1. orthorhombic Al2Hf3N2Zr3 [Amm2], neutral aluminum on the hafnium site (14-fold site), 30-atom host supercell: DFT (PBE) DOS within ~0.4 eV of EF 0.539 states/eV per atom
2. monoclinic Al2GaInO6 [Cm], neutral aluminum vacancy (6-fold site), 30-atom supercell, elemental reference states: DFT (PBEsol) ΔEf 12.17 eV
3. wurtzite cadmium telluride [P63mc]: PBEsol+D3(BJ) calculated direct gap Eg,dir 0.880 eV [experiment: CdTe (P63mc): band gap = 1.47 eV (film, UV-Vis absorption)]
4. Pb3HfZrTiO9 [P3m1]: DFT (PBE) (remark: doubtful: it includes the strain energy of another functional's geometry) Pb3Zr2TiO9–Pb3Hf2TiO9 mixing energy (P3m1 endmembers as reference) 0.357 meV/atom